At the Tersoff (force field) level, Ge in P43212 (+1.5% biaxial strain in the (100) plane) shows an average volume per atom of 22.2 Å^3/atom. As measured, unstrained Ge (P43212) has a volume of 20.45 Å³/atom (diffraction).
According to r2SCAN meta-GGA, Ta4Nb3W in P4/mmm (-1.6% uniaxial strain along [100]) has an average DOS within approximately ±0.2 eV of the Fermi level of 1.226 states/eV per atom, a strain-induced change in total energy of 1.966 meV/atom and a uniaxial stress (tension positive) of -2.331 GPa.
According to HSE06 hybrid DFT, Ta2MoS4Se2 in P-6m2 (+1.5% biaxial strain in the (0001) plane) has a calculated band gap of 0.00 eV.
According to DFT-LDA, VNb2Pt2S10 in P-3m1 has an average DOS within approximately ±0.4 eV of the Fermi level of 0.421 states/eV per atom, a spin polarisation in the vicinity of the Fermi level of 22.93 % and a maximum atom-resolved spin moment of 1.122 Bohr magnetons.
According to TM, Hf2NbS5Te in Cm (remark: doubtful: it includes the strain energy of another functional's geometry) has a ΔHf of -1.34 eV atom⁻¹.
According to HISS, C4H10F4GeS2 in P21/c (at 4.5 GPa) has a calculated minimum vertical band gap of 6.610 eV.
At the MACE-MPA-0 (machine-learned potential) level, MnTe (manganese(II) telluride) in P63/mmc (+2% biaxial strain in the (0001) plane) shows an average volume per atom of 24.2 Å^3/atom. When unstrained MnTe (P63/mmc) is measured, the volume is 24.89 Å³/atom (diffraction).
According to RPA@r²SCAN, Be2Si in Fm-3m has a ΔHf of 0.24 eV atom⁻¹.
At the DFT (PBEsol) level, La3Li2Sn2 in Immm (-2.4% biaxial strain in the (001) plane) shows an average DOS within approximately ±0.2 eV of the Fermi level of 1.023 states/eV per atom, a strain-induced change in total energy of 5.909 meV/atom and a half-trace of the in-plane stress tensor (compression negative) of -1.401 GPa.
At the r2SCAN meta-GGA level, CoRhAl4 in Cmmm shows an average volume per atom of 13.3 Å^3/atom.
At the r2SCAN meta-GGA level, orthorhombic bismuth triselenide in Pnma shows an average volume per atom of 29.7 Å^3/atom. Experiment gives it a volume of 28.11 Å³/atom (diffraction).
At the DFT (PBEsol) level, HfZrCoSi2 in C2/m shows a ΔHf of -0.96 eV atom⁻¹.
According to HSE06+D3(BJ), C8H8Br4 in P21/c (at 1.5 GPa) (remark: doubtful) has an electron effective mass of 1.92 m₀.
According to DFT (PBEsol), YPd5Al4 in P4/mmm (on the lattice of ScPd5Al4) has a C44 of 79.67 GPa, a Poisson's ratio (Voigt–Reuss–Hill average) of 0.359, an isotropic aggregate VP of 5.497 km s⁻¹, a speed of sound (shear waves, polycrystal) of 2.576 km s⁻¹ and a Debye temperature from elastic constants of 352.2 K.
According to SevenNet-l3i5 (machine-learned potential), NbTi6Mo in P4/mmm has an arithmetic mean of the Voigt and Reuss shear moduli of 12.52 GPa, a VRH Young's modulus of 36.46 GPa, a C11 of 158.2 GPa, a C12 of 136.4 GPa, a C13 of 121.0 GPa and a C33 of 163.5 GPa.
According to HSE06+D3, ordered Ga0.875Al0.125S in P3m1 (+2% biaxial strain in the (0001) plane, other dimensions held) has a calculated minimum vertical band gap of 2.381 eV, a hole conductivity effective mass (directional harmonic mean) of 0.744 m₀, a strain-induced change in total energy of 7.184 meV/atom and a half-trace of the in-plane stress tensor (compression negative) of 2.713 GPa.